DFT results

Q: What does HSE give for Pb₃CdSe₂Te₂ (#160)?
A: The lattice constant a is 4.406 Å, the lattice constant c is 43.07 Å, the density is 7.892 g/cm³ and the mean distance to the nearest neighbour is 3.061 Å.

Task: estimate the r²SCAN result for Mg₃ZnO₄ (#156).
Answer: lattice constant a 3.239 Å, lattice constant c 10.41 Å, density 3.551 g/cm³, mean distance to the nearest neighbour 1.970 Å, shortest distance from O to its first shell of neighbours 1.961 Å and longest distance from O to its first shell of neighbours 1.984 Å

Task: estimate the r²SCAN result for V₄CP₂N (#164).
Answer: lattice constant a 3.061 Å, lattice constant c 10.81 Å, density 5.522 g/cm³ and mean distance to the nearest neighbour 2.143 Å

Q: What does r²SCAN give for MgZrIrAl (#216)?
A: The lattice constant a is 6.420 Å, the density is 8.403 g/cm³ and the mean distance to the nearest neighbour is 2.780 Å.

Q: What does r²SCAN give for Sc₃HfCu₂ (#123)?
A: The lattice constant a is 3.212 Å, the lattice constant c is 11.06 Å, the density is 6.409 g/cm³, the mean distance to the nearest neighbour is 2.865 Å and the mean distance from Hf to its 12 nearest neighbours is 3.204 Å.

Q: What does r²SCAN give for wolframite-type MgWO4 (P2/c) (-0.8% biaxial strain in the (001) plane)?
A: The lattice constant a is 4.647 Å, the lattice constant b is 5.641 Å, the lattice constant c is 4.949 Å, the density is 6.966 g/cm³, the mean distance to the nearest neighbour is 1.869 Å and the shortest distance from Mg to its first shell of neighbours is 2.043 Å.
Experiment gives MgWO4 (wolframite, P2/c) a = 4.689, b = 5.675, c = 4.928 Å (powder x-ray diffraction, on the paper's own axes). Experiment gives unstrained MgWO4 (P2/c) a density of 6.89 g/cm³.

Task: estimate the r²SCAN result for CdZn₂SSe₂ (#8) (+3% [100] uniaxial strain).
Answer: lattice constant a 13.84 Å, lattice constant b 4.007 Å, lattice constant c 5.691 Å, density 5.049 g/cm³, mean distance to the nearest neighbour 2.431 Å and shortest distance from Cd to its first shell of neighbours 2.562 Å

Q: What does r²SCAN give for wurtzite aluminum phosphide (at 3 GPa)?
A: The lattice constant a is 3.822 Å, the lattice constant c is 6.282 Å, the density is 2.422 g/cm³, the mean distance to the nearest neighbour is 2.343 Å, the shortest distance from P to its first shell of neighbours is 2.343 Å and the longest distance from P to its first shell of neighbours is 2.352 Å.
In the lab, AlP (F-43m) at ambient pressure shows a density of 2.42 g/cm³.

Q: What does r²SCAN give for Ca4SSe3 (Cmmm) (-1.2% biaxial strain in the (001) plane)?
A: The lattice constant a is 8.212 Å, the lattice constant b is 11.61 Å, the lattice constant c is 4.185 Å, the density is 3.573 g/cm³, the mean distance to the nearest neighbour is 2.892 Å and the shortest distance from Ca to its first shell of neighbours is 2.865 Å.

Q: What does HSE give for strontium carbide-I?
A: The lattice constant a is 4.111 Å, the lattice constant c is 6.794 Å, the density is 3.229 g/cm³, the mean distance to the nearest neighbour is 1.758 Å, the shortest distance from C to its first shell of neighbours is 1.252 Å and the longest distance from C to its first shell of neighbours is 1.252 Å.
In the lab, it shows a = 4.11, c = 6.68 Å (tetragonal) and a density of 3.19 g/cm³ (pycnometry).

Task: estimate the r²SCAN result for YMoN3 (Ama2) (-1.5% biaxial strain in the (010) plane).
Answer: lattice constant a 3.685 Å, lattice constant b 14.67 Å, lattice constant c 5.324 Å, density 5.235 g/cm³, mean distance to the nearest neighbour 1.938 Å and shortest distance from N to its first shell of neighbours 1.772 Å

Task: estimate the r²SCAN result for GeSiC (#156) (at 12 GPa).
Answer: lattice constant a 3.244 Å, lattice constant c 8.532 Å, density 4.814 g/cm³, mean distance to the nearest neighbour 1.921 Å, shortest distance from Ge to its first shell of neighbours 1.933 Å and longest distance from Ge to its first shell of neighbours 1.983 Å

Task: estimate the r2SCAN+D3(BJ) result for LuBrI2 (P21/m) (+1.5% biaxial strain in the (010) plane).
Answer: lattice constant a 8.328 Å, lattice constant b 3.905 Å, lattice constant c 9.958 Å, density 5.580 g/cm³, mean distance to the nearest neighbour 2.935 Å and shortest distance from I to its first shell of neighbours 2.994 Å

Task: estimate the r²SCAN result for L11 PtCu.
Answer: lattice constant a 2.716 Å, lattice constant c 12.79 Å, density 15.77 g/cm³ and mean distance to the nearest neighbour 2.646 Å
In experiments on it, a = 2.7, c = 12.9 Å (L1_1 (rhombohedral, ordered)). In experiments on PtCu (hongshiite, R-3m), the density is 15.75 g/cm³.

Q: What does r²SCAN give for chalcopyrite zinc germanium arsenide (#122) ((110)-plane biaxial strain: +1.2%)?
A: The lattice constant a is 5.690 Å, the lattice constant c is 11.34 Å, the density is 5.211 g/cm³, the mean distance to the nearest neighbour is 2.452 Å, the shortest distance from Ge to its first shell of neighbours is 2.451 Å and the longest distance from Ge to its first shell of neighbours is 2.463 Å.
In the lab, unstrained ZnGeAs2 (chalcopyrite, I-42d) shows a = 5.672, c = 11.153 Å (298 K) and a density of 5.32 g/cm³.

Q: What does HSE give for HgZnS2 (I-42d) (at 4.5 GPa)?
A: The lattice constant a is 5.584 Å, the lattice constant c is 10.99 Å, the density is 6.401 g/cm³, the mean distance to the nearest neighbour is 2.358 Å and the mean distance from the S site to its 4 nearest neighbours is 2.409 Å.

Q: What does r²SCAN give for BaCaZnTe₃ (#63)?
A: The lattice constant a is 4.522 Å, the lattice constant b is 15.07 Å, the lattice constant c is 11.86 Å, the density is 5.138 g/cm³, the mean distance to the nearest neighbour is 2.895 Å and the shortest distance from Zn to its first shell of neighbours is 2.639 Å.

Q: What does r²SCAN give for SrCaPt3Zn (R3m) (at 10 GPa)?
A: The lattice constant a is 5.495 Å, the lattice constant c is 12.22 Å, the density is 12.13 g/cm³, the mean distance to the nearest neighbour is 2.721 Å, the shortest distance from Pt to its first shell of neighbours is 2.580 Å and the longest distance from Pt to its first shell of neighbours is 3.151 Å.

Task: estimate the r²SCAN result for Zn₂Hg₂SeTe₃ (#156).
Answer: lattice constant a 4.403 Å, lattice constant c 14.55 Å, density 6.755 g/cm³, mean distance to the nearest neighbour 2.661 Å, shortest distance from Zn to its first shell of neighbours 2.648 Å and longest distance from Zn to its first shell of neighbours 2.680 Å

Q: What does r²SCAN give for BaCa₃Ag₂ (#99)?
A: The lattice constant a is 3.831 Å, the lattice constant c is 13.73 Å, the density is 3.901 g/cm³, the mean distance to the nearest neighbour is 3.244 Å and the mean distance from Ag to its 8 nearest neighbours is 3.275 Å.

Q: What does r²SCAN give for Mo3Ir (Pm-3n) (-1% uniaxial strain along [111])?
A: The lattice constant a is 4.962 Å, the density is 13.05 g/cm³, the mean distance to the nearest neighbour is 2.552 Å, the shortest distance from Ir to its first shell of neighbours is 2.766 Å, the longest distance from Ir to its first shell of neighbours is 2.782 Å and the mean transverse strain is 0.358 %.
In experiments on unstrained Mo3Ir (Cr3Si type, Pm-3n), a = 4.972 Å.

Task: estimate the GGA-PBEsol result for RuAl₂ (#70) (at 2 GPa).
Answer: lattice constant a 4.684 Å, lattice constant b 7.942 Å, lattice constant c 8.745 Å, density 6.330 g/cm³, mean distance to the nearest neighbour 2.559 Å and shortest distance from Ru to its first shell of neighbours 2.559 Å
Experiment gives RuAl2 (orthorhombic TiSi2 type, Fddd) a = 8.011, b = 4.716, c = 8.788 Å (ceramic, powder XRD, on the paper's own axes). Experiment gives RuAl2 (Fddd) at ambient pressure a density of 6.206 g/cm³ (X-ray).

Q: What does r²SCAN give for GaAlAsSb (P3m1) (at 2 GPa)?
A: The lattice constant a is 4.122 Å, the lattice constant c is 6.814 Å, the density is 4.859 g/cm³, the mean distance to the nearest neighbour is 2.490 Å, the shortest distance from Al to its first shell of neighbours is 2.489 Å and the longest distance from Al to its first shell of neighbours is 2.654 Å.

Q: What does r²SCAN give for Sr₃TiAl₂O₉ (#164) ((0001)-plane biaxial strain: +0.5%)?
A: The lattice constant a is 5.446 Å, the lattice constant c is 6.627 Å, the density is 4.962 g/cm³, the mean distance to the nearest neighbour is 2.068 Å, the shortest distance from Al to its first shell of neighbours is 1.903 Å and the longest distance from Al to its first shell of neighbours is 1.909 Å.

Task: estimate the GGA-PBEsol result for molybdenum monocarbide (MoC) (#11).
Answer: lattice constant a 3.008 Å, lattice constant b 2.974 Å, lattice constant c 5.067 Å, density 8.297 g/cm³, mean distance to the nearest neighbour 2.120 Å and mean distance from Mo to its 5 nearest neighbours 2.125 Å
In the lab, MoC (phase not stated) shows a density of 9.15 g/cm³ (calculated from X-ray cell).

Task: estimate the r²SCAN result for calcium cyanamide (CaCN₂) (#166).
Answer: lattice constant a 3.689 Å, lattice constant c 14.83 Å, density 2.283 g/cm³, mean distance to the nearest neighbour 1.539 Å and mean distance from Ca to its 6 nearest neighbours 2.465 Å
When CaCN2 (R-3m) is measured, a = 3.701, c = 14.714 Å (diffraction) and the density is 2.29 g/cm³ (given as specific gravity).

Task: estimate the r²SCAN result for TiCoAl (#107) (-1% [001] uniaxial strain).
Answer: lattice constant a 2.831 Å, lattice constant c 10.01 Å, density 5.539 g/cm³, mean distance to the nearest neighbour 2.489 Å, shortest distance from Ti to its first shell of neighbours 2.528 Å and longest distance from Ti to its first shell of neighbours 2.991 Å

Task: estimate the r2SCAN+D3(BJ) result for arsenic dioxide (AsO₂) (#229) (remark: doubtful).
Answer: lattice constant a 7.381 Å

Task: estimate the GGA-PBEsol result for CdZn3O4 (R-3m).
Answer: lattice constant a 3.081 Å, lattice constant c 30.51 Å, density 7.400 g/cm³ and mean distance to the nearest neighbour 2.163 Å

Task: estimate the r²SCAN result for In₄GaAsSb₄ (#160) (at 6 GPa).
Answer: lattice constant a 4.363 Å, lattice constant c 53.63 Å, density 6.146 g/cm³, mean distance to the nearest neighbour 2.639 Å, shortest distance from As to its first shell of neighbours 2.569 Å and longest distance from As to its first shell of neighbours 2.625 Å

Task: estimate the r²SCAN result for V₅Mo (#12).
Answer: lattice constant a 9.022 Å, lattice constant b 4.254 Å, lattice constant c 5.214 Å, density 7.121 g/cm³, mean distance to the nearest neighbour 2.574 Å and β of the conventional cell 125.2 °

Task: estimate the r²SCAN result for orthorhombic yttrium indium oxide ((010)-plane biaxial strain: +1.6%).
Answer: lattice constant a 5.901 Å, lattice constant b 7.946 Å, lattice constant c 5.572 Å, density 6.400 g/cm³, mean distance to the nearest neighbour 2.174 Å and shortest distance from In to its first shell of neighbours 2.152 Å